First-principles data

* orthorhombic K<sub>2</sub>NaInAs<sub>2</sub> in Ibam, #72: HSE calculated band gap 1.42 eV
* trigonal ordered TiSe<sub>0.5</sub>S<sub>1.5</sub> in P3m1, #156: r²SCAN+rVV10 net magnetic moment 0.00 μB per atom
* tetragonal LiLaIrIn<sub>4</sub> in P4/mmm, #123: r²SCAN density 7.90 g/cm³, cohesive energy 3.62 eV/atom, states at Fermi level 0.47 per eV per atom
* orthorhombic NaFe(CN<sub>2</sub>)<sub>2</sub> in Pnnm, #58: r²SCAN formation energy -0.17 eV per atom
* hexagonal antiperovskite Ba<sub>3</sub>SbN: r²SCAN volume 33.3 Å³ per atom
* orthorhombic K<sub>2</sub>AgAs in Cmcm, #63: HSE calculated least direct gap 1.97 eV
* MnBeB in Pnma: r²SCAN shear modulus 184 GPa, Young's modulus 416 GPa
* tetragonal ThMnPO in P4/nmm, #129: PET-OMat, harmonic (on a structure that the potential relaxed and DFT didn't) lowest optical phonon at Γ (negative if imaginary) by a learned potential 89 cm⁻¹, highest phonon at Γ without the LO shift by a learned potential 480 cm⁻¹, lowest phonon among the waves that double the cell (negative if imaginary) by a learned potential 46 cm⁻¹, most imaginary phonon (negative, or 0 if there is none) by a learned potential 0 cm⁻¹, top of the phonon spectrum by a learned potential 532 cm⁻¹, mean phonon frequency by a learned potential 252 cm⁻¹
* cubic ordered Cs<sub>0.5</sub>K<sub>0.5</sub>CdCl<sub>3</sub> in Fm-3m, #225: r²SCAN+rVV10 formation energy -1.81 eV per atom
* MgBeMnO4 in Pnma: r²SCAN+U bulk modulus 170 GPa
* orthorhombic ordered CoTe<sub>0.5</sub>Se<sub>0.5</sub> in Pmmn, #59: r²SCAN+rVV10 volume 16.8 Å³ per atom
* monoclinic LiFeF<sub>4</sub> in P2<sub>1</sub>/c, #14: r²SCAN+U density 3.53 g/cm³, energy above competing phases 5 meV/atom
* orthorhombic ZnCrF<sub>7</sub> in Imma, #74: r²SCAN+U (remark: the magnetic order is undecided) net magnetic moment 0.00 μB per atom
* monoclinic Rb<sub>3</sub>Mg<sub>2</sub>PbBi<sub>3</sub> in P2/c, #13: r²SCAN+rVV10 volume 37.5 Å³ per atom
* tetragonal Al<sub>2</sub>CrS<sub>4</sub> in I-4, #82: r²SCAN volume 21.9 Å³ per atom
* Fe2OF4 in C2/m: r²SCAN+U formation energy -2.38 eV per atom
* rhombohedral KTlO<sub>2</sub> in R-3m, #166: r²SCAN+rVV10 net magnetic moment 0.00 μB per atom
* cubic lithium hexaboride in Fm-3m, #225: GGA-PBE formation energy 0.04 eV per atom
* orthorhombic WRu<sub>8</sub>Pt in Amm2, #38: r²SCAN formation energy -0.05 eV per atom
* monoclinic As<sub>3</sub>PTeS<sub>4</sub> in P2<sub>1</sub>/m, #11: r²SCAN+D4 volume 27.3 Å³ per atom
* rhombohedral lanthanum metaborate in R3, #146, ISPIN = 1: GGA-PBE density 4.97 g/cm³, cohesive energy 6.89 eV/atom [expt.: LaB3O6 (C2/c): density = 4.2 g/cm³ (single crystal, X-ray density, X-ray diffraction)]
* monoclinic TlLu<sub>2</sub>CuS<sub>4</sub> in P2/m, #10: r²SCAN+rVV10 formation energy -1.63 eV per atom
* ZnAl4TcS8 in Pmn21, u: 6.0, double counting: following, kelvin: 600: PBEsol+DMFT at 600 K with U = 6 eV, paramagnetic paramagnet's gap by DMFT 0.3 eV, paramagnet's largest lasting local moment along one axis by DMFT 0.9 μB, largest instantaneous local moment along one axis by DMFT 1.53 μB
* TlI7 in P21/m: r²SCAN+rVV10 calculated band gap 1.10 eV
* hexagonal lanthanum(III) bromide: r²SCAN density 4.94 g/cm³, energy above competing phases -254 meV/atom, cohesive energy 4.28 eV/atom [expt.: density = 5.1 g/cm³ (hexagonal, 298 K), cohesive energy = 4.32 eV per atom (heats of formation)]
* hexagonal boron nitride in P6<sub>3</sub>/mmc, #194: r²SCAN net magnetic moment 0.00 μB per atom
* Li2MgNi2O5 in Cm: r²SCAN net magnetic moment 0.20 μB per atom
* triclinic RbMn<sub>2</sub>O<sub>3</sub>(OH) in P-1, #2: r²SCAN+U+rVV10 density 4.68 g/cm³
* orthorhombic aluminium arsenate in Cmmm, #65: GGA-PBE calculated band gap 1.25 eV
* Li3BO3 in Cm: a learned potential, on a structure that the potential relaxed and DFT didn't volume by a learned potential, on a structure that it relaxed and DFT didn't 8.80 Å³ per atom, formation energy by a learned potential, on a structure that it relaxed and DFT didn't -2.494 eV per atom, energy above rivals by a learned potential, on a structure that it relaxed and DFT didn't 45 meV per atom [expt.: Li3BO3 (P21/c): volume = 8.74 Å³/atom (diffraction)]
* orthorhombic HfBe in Cmcm, #63: GGA-PBE net magnetic moment 0.00 μB per atom
* trigonal BiInTe<sub>3</sub> in P3m1, #156: r²SCAN+rVV10 formation energy -0.31 eV per atom